First-principles data

In5AlN2As3Sb (space group P1, #1) by DFT (PBE) → volume 24.1 Å³/atom
ordered ZnSe0.4Te0.6 (space group R3m, #160) by PET-MAD-S 1.6 (machine-learned potential) → volume 26.2 Å³/atom
InGaAs2 (space group P3m1) by DFT (PBE) → volume 26.7 Å³/atom
AgNa3F4 (space group Pm-3m, #221) by DFT (PBEsol) → volume 13.4 Å³/atom
AlSc2YN4 (space group P2/m, #10) by DFT (r2SCAN) → volume 11.6 Å³/atom
MoSeTe (space group P-3m1) by PBE+D3(BJ) → volume 21.9 Å³/atom
α-SnS by MS2 → volume 24.0 Å³/atom; vs lab value: volume 24.31 Å³/atom (diffraction)
Ga4PN3 (space group P-43m, #215) by DFT (LDA) → volume 13.1 Å³/atom
Sn2Ge3CSi4 (space group Cm, #8) by DFT (r2SCAN) → volume 21.2 Å³/atom
ordered Zr2AlSb0.5P0.5 (space group Pm, #6) by PET-MAD-S 1.6 (machine-learned potential) → volume 19.6 Å³/atom
K5AuAs2 (space group P63/mmc) by DFT (PBEsol) → volume 33.5 Å³/atom; vs lab value: volume 34.15 Å³/atom (diffraction)
ordered Hf0.5Ti0.5O2 (space group I-4m2, #119) by DFT (PBE) → volume 12.9 Å³/atom